Computed values

| formula | symmetry | system | functional | remark | result | experiment |
|---|---|---|---|---|---|---|
| Fe3 Ni2 | Fmmm, #69 | - | PET-OMat-S (machine-learned potential) | - | bulk modulus B_0 164 GPa | Fe0.60Ni0.40 (alloy, Fm-3m): bulk modulus = 129 GPa (paramagnetic-state modulus) |
| O6 Ru1 Sn1 Sr2 | P4/mcc, #124 | - | LAK | doubtful: it includes the strain energy of another functional's geometry | ΔE relative to the I4/m configuration -6.236 meV/atom | - |
| half-Heusler ScPdSb | - | +0.75% (110) biaxial strain | DFT (LDA) | - | computed minimum direct band gap 1.177 eV | - |
| PbSnSSe | Pmm2 | +4.5% shear strain between [010] and [100] | DFT-PBEsol | without LO-TO splitting | highest phonon wavenumber at q = 0 (without LO–TO splitting) 139 cm-1 | - |
| Ag1 Co1 O4 Si1 | C2221, #20 | - | PBE+U | - | largest local magnetic moment (spin contribution) 3.050 μ_B | - |
| Cu | - | - | DFT (LDA) | - | atomic volume 11 Å3/atom | volume = 11.50 Å³/atom (diffraction) |
| Al3 As3 Ga2 Sb2 | R3m, #160 | - | DFT-PBE | - | atomic volume 26 Å3/atom | - |
| ordered Hf0.5Zr0.5N | C2/m, #12 | - | LAK | doubtful: it includes the strain energy of another functional's geometry | heat of formation -1.8 eV per atom | - |
| N2 Sc1 Y1 | P4/mmm, #123 | - | DFT-PBEsol | - | C44 141.2 GPa | - |
| C2 Ta1 Ti1 | R-3m, #166 | -0.8% [1-100] uniaxial strain | DFT-PBEsol | - | average Poisson strain 0.187 % | - |
| ZrNbSi2 | Pmmm | at 5 GPa | DFT-PBE | - | frequency of the lowest Γ-point optical mode (negative values denote imaginary frequencies) 49.20 cm-1 | - |
| In1 Li1 Te2 | P3m1, #156 | +0.75% (0001) biaxial strain | DFT-PBE | - | E_strained − E_unstrained 0.730 meV/atom; average in-plane stress (tensile positive) 0.401 GPa | - |
| Nb1 P1 | P-6m2, #187 | - | DFT-r2SCAN | - | density ρ 6.437 g cm⁻³; mean nearest-neighbor separation 2.542 Å; cell length a 3.332 Å; c 3.323 Å; average Nb-site bond length (6 nearest neighbors) 2.542 Å | Nb1 P1 (tetragonal, I41md): density = 6.5 g/cm³ (298 K) |
| Al2 N3 Sc1 | P63mc, #186 | +1.12% shear, axes [1-100] and [11-20] | DFT-r2SCAN | - | static k value 10 | - |
| F6 Rb1 Sb1 | R-3, #148 | in the RbAsF6 lattice | GW (G0W0@PBE) | - | computed band-gap energy 9.7 eV | - |
| ScRu3C | Pm-3m | - | DFT-PBE | - | density ρ 8.848 g cm⁻³; mean nearest-neighbor separation 2.205 Å; cell length a 4.074 Å; average Sc-site bond length (12 nearest neighbors) 2.880 Å | a = 4.031 Å (filled Cu3Au type, slightly carbon-deficient ScRu3C1-x, in equilibrium with Ru and C) |
| La1 Rh2 | Fd-3m, #227 | in the YRh2 lattice | DFT-PBEsol | - | mean nearest-neighbor separation 2.783 Å; average La-site bond length (16 nearest neighbors) 3.120 Å | - |
| TiTaSi4 | F222 | +2% biaxial strain in the (010) plane | DFT (LDA) | - | atomic volume 14 Å3/atom | - |
| Ge4 S1 Se1 Te2 | C2/m, #12 | - | SCAN | doubtful: the gap is so narrow that the bands may be crossed or inverted | computed minimum direct band gap 0.062 eV | - |
| Zn2InGaO5 | P63/mmc | +1.5% biaxial strain in the (0001) plane | DFT-PBEsol | - | cell length a 3.356 Å; c 22.09 Å; density ρ 6.093 g cm⁻³; mean nearest-neighbor separation 1.979 Å; minimum distance from Zn to its nearest neighbors 1.958 Å; distance from Zn to its farthest first-shell neighbor 2.016 Å | unstrained Zn2InGaO5 (P63/mmc): a = 3.291, c = 22.485 Å (single crystal, single-crystal XRD) |
| Cu3Au-type Pt3Pb | - | - | PET-OMAD-S (machine-learned potential) | - | bulk modulus B_0 186 GPa | - |
| cubic CaTiO3 | Pm-3m, #221 | - | revPBE | doubtful | orientationally averaged effective hole mass (harmonic average) 1.214 m_e | - |
| SrRu2HfO6 | R32 | on the lattice of SrAl2HfO6 | DFT-PBEsol | - | near-Fermi-level density of states (DOS, window half-width ≈ 0.2 eV) 0.654 states/eV per atom; spin polarisation near the Fermi level -12.86 %; largest local magnetic moment (spin contribution) 0.396 μ_B | - |
| Pd | - | - | DFT-r2SCAN | - | atomic volume 15 Å3/atom | volume = 14.71 Å³/atom (diffraction) |
| Ca1 O6 Sn2 Sr1 | Pmma, #51 | ordered, space group Pmma, 67% unlike pairs | DFT-r2SCAN | - | ΔE relative to the Imm2 configuration 4.229 meV/atom | - |
| InGaN2 | R-3m | - | MACE-MPA-0 (machine-learned potential) | - | frequency of the lowest Γ-point optical mode (negative values denote imaginary frequencies) 101.4 cm-1 | - |
| ordered Sn0.25Ge0.75Cl2 | P-6m2, #187 | - | DFT-PBE | - | average electron effective mass 1.79 m_e | - |
| Co4 Ge1 Pt1 | P-6m2, #187 | - | MACE-MPA-0 (machine-learned potential) | - | atomic volume 12 Å3/atom | - |
| Ga2 In2 S1 Se3 | P3m1, #156 | - | PBE+D3(BJ) | - | heat of formation -0.5 eV per atom | - |
| Br2 Cl1 K1 | P4/mmm, #123 | - | PET-MAD-S 1.6 (machine-learned potential) | - | heat of formation -1.2 eV per atom | - |
| rock-salt AgCl | Fm-3m | +2.4% biaxial strain in the (111) plane, other dimensions held | DFT-r2SCAN | - | average electron effective mass 0.29 m_e | unstrained AgCl (Fm-3m): electron mass = 0.3988 m_e (cyclotron resonance) |
| O8 Si1 Sn1 Zn4 | F-43m, #216 | - | SevenNet-l3i5 (machine-learned potential) | - | longitudinal wave speed c_L in a polycrystal 5.999 km s⁻¹; polycrystalline shear wave velocity 2.605 km s⁻¹; Θ_D (elastic) 392.6 K | - |